Computed values

r2SCAN+rVV10 gives monoclinic RhAs4 (P2_1/m) a calculated band gap Eg of 0.0 eV.
r2SCAN gives CaBi2SiO6 (P-1) a calculated band gap Eg of 3.4 eV.
r2SCAN+rVV10 gives orthorhombic GaS2 (Pbcn) a calculated band gap Eg of 2.1 eV.
r2SCAN+rVV10 gives orthorhombic Cs2Ni3Te4 (Ibam) a calculated band gap Eg of 0.0 eV.
r2SCAN+rVV10 predicts that monoclinic In2VAsSe6 (Pm) has a calculated band gap Eg of 0.0 eV.
r2SCAN predicts that tetragonal Nd2Zr3N3 (P4_2/m) (NSP calculation) (remark: 4f levels left out) has a calculated band gap Eg of 0.0 eV.
r2SCAN+rVV10 gives rhombohedral ZnS (R3m) (NSP calculation) a calculated band gap Eg of 1.6 eV. In experiments on ZnS (phase not stated), the band gap is 3.54 eV (300 K, direct).
HSE06 gives OI-TiO2 (Pbca) a calculated band gap Eg of 3.8 eV. When it is measured, the band gap is 3.2 eV (brookite, direct).
r2SCAN+rVV10 gives monoclinic BiSi2Se6 (C2) a calculated band gap Eg of 1.5 eV.
HSE06 predicts that chalcopyrite CuBS2 has a calculated band gap Eg of 2.8 eV. In the lab, it shows an optical gap of 3.61 eV (at an unstated temperature, by diffuse reflectance, on a powder).
r2SCAN+U predicts that monoclinic NiPtGeO5 (Cc) has a calculated band gap Eg of 1.6 eV.
r2SCAN0 predicts that cubic SiO2 (Ia-3d) has a calculated band gap Eg of 8.7 eV. Experimentally, SiO2 (phase not stated) has a band gap of 8.95 eV.
r2SCAN predicts that monoclinic Ge2TaO6 (P2_1/c) has a calculated band gap Eg of 2.0 eV.
HSE06 gives rhombohedral Y3O3TeCl (R3m) a calculated band gap Eg of 1.6 eV.
r2SCAN predicts that 1T-Sc2CCl2 has a calculated band gap Eg of 1.1 eV.
r2SCAN gives CuZn2O3 (Pm) a calculated band gap Eg of 0.4 eV.
PBE0 gives tetragonal Li2AgF6 (P4_2/mnm) a calculated band gap Eg of 3.1 eV.
r2SCAN gives cubic ZrAu2Al2 (F-43m) a calculated band gap Eg of 0.0 eV.
HSE06 gives tetragonal Li15Mn4O(PO4)3P4 (P-42m) a calculated band gap Eg of 1.9 eV.
HSE06 gives hexagonal ScP (P6_3/mmc) a calculated band gap Eg of 0.0 eV. Experiment gives ScP (Fm-3m) a band gap of 1.1 eV (p to d gap).
r2SCAN gives Zn2SiO4 (Imma) a calculated band gap Eg of 3.2 eV. In experiments on Zn2SiO4 (willemite, R-3), the band gap is 5.4 eV.
HSE06+D3 gives monoclinic CoIr2S5 (P2_1/m) a calculated band gap Eg of 2.0 eV.
PBEsol gives Lu3Fe2Si3 (Cmcm) a calculated band gap Eg of 0.0 eV.
HSE06 gives monoclinic CrPoAt (P2_1/m) a calculated band gap Eg of 1.0 eV.